Simulation summary

## Co2O3 in Ia-3, on the lattice of Mn2O3
DFT (LDA) results
magnetic moment per atom: 0.56 Bohr magnetons per atom

## CoNiCu2 in P-6m2
WC results
magnetic moment per atom: 0.41 Bohr magnetons per atom

## rutile VO2 in P42/mnm, +3% uniaxial strain along [110], other dimensions held
BEEF-vdW results
magnetic moment per atom: 0.33 Bohr magnetons per atom

## TaMn2Ga in P4/mmm, biaxially strained by +2.4% in the (001) plane
PBEsol+SOC results
magnetic moment per atom: 0.49 Bohr magnetons per atom

## Pt2PdFe3 in P3m1
DFT (LDA) results
magnetic moment per atom: 1.56 Bohr magnetons per atom

## MnOsSi2 in P21, under an applied pressure of 12 GPa
DFT-PBEsol results
magnetic moment per atom: 0.16 Bohr magnetons per atom

## CoAg in R-3m, biaxially strained by +1.6% in the (0001) plane, cell otherwise fixed
DFT (LDA) results
magnetic moment per atom: 0.82 Bohr magnetons per atom

## Fe5Co2Pt2Ni in P4mm, biaxially strained by -1.2% in the (100) plane
DFT-PBEsol results
magnetic moment per atom: 1.84 Bohr magnetons per atom

## Ti3Co5Al2 in P4/mmm
DFT (r2SCAN) results
magnetic moment per atom: 0.32 Bohr magnetons per atom

## CrTiSiC3 in P3m1
DFT (r2SCAN) results
magnetic moment per atom: 0.33 Bohr magnetons per atom

## LaIrBiO6 in P-31c
hybrid DFT (HSE06) results
magnetic moment per atom: 0.11 Bohr magnetons per atom

## V2CrS4Se2 in P3m1, biaxially strained by +2.25% in the (0001) plane
rev-vdW-DF2 results
magnetic moment per atom: 0.16 Bohr magnetons per atom

## VAu4 in C2/m, biaxially strained by -2.4% in the (001) plane
hybrid DFT (HSE06) results
magnetic moment per atom: 0.00 Bohr magnetons per atom
experiment: unstrained VAu4 (I4/m): saturation moment per atom 0.2013 μB (pulsed-field magnetization)

## MnCo2Ga3 in P4/mmm, at 12 GPa
BEEF-vdW results
magnetic moment per atom: 0.38 Bohr magnetons per atom

## RhCo5Ni4 in P3m1, biaxially strained by -2.25% in the (0001) plane, cell otherwise fixed
MS-PBEl results
magnetic moment per atom: 1.19 Bohr magnetons per atom

## Nb2V2S5Se3 in P3m1, under an applied pressure of 3 GPa
rev-vdW-DF2 results
magnetic moment per atom: 0.09 Bohr magnetons per atom

## CoPtAgAl3 in I4/mmm, on the lattice of CoNiAgAl3
DFT (LDA) results
magnetic moment per atom: 0.08 Bohr magnetons per atom

## MnCuZn6 in P4/mmm, biaxially strained by +2% in the (001) plane
DFT (LDA) results
magnetic moment per atom: 0.36 Bohr magnetons per atom

## TiAl3-type VPt3, [001] axis strained uniaxially by -1%
DFT-PBEsol results
magnetic moment per atom: 0.10 Bohr magnetons per atom
experiment: unstrained VPt3 (I4/mmm): saturation moment per atom 0.025 μB (4.2 K, high-field magnetization to 150 kOe)

## ScVNO in P4/mmm, at the lattice parameters of LuVNO
DFT-PBEsol results
magnetic moment per atom: 0.00 Bohr magnetons per atom

## Na2BaIrO4 in I-4m2
DFT (r2SCAN) results
magnetic moment per atom: 0.00 Bohr magnetons per atom

## Ti2Cd in P63/mmc
MS1 results
magnetic moment per atom: 0.71 Bohr magnetons per atom

## Co2Pd3Ni in C2/m
optB88-vdW results
magnetic moment per atom: 0.89 Bohr magnetons per atom

## WCoNi2Al4 in P4/mmm
DFT (LDA) results
magnetic moment per atom: 0.10 Bohr magnetons per atom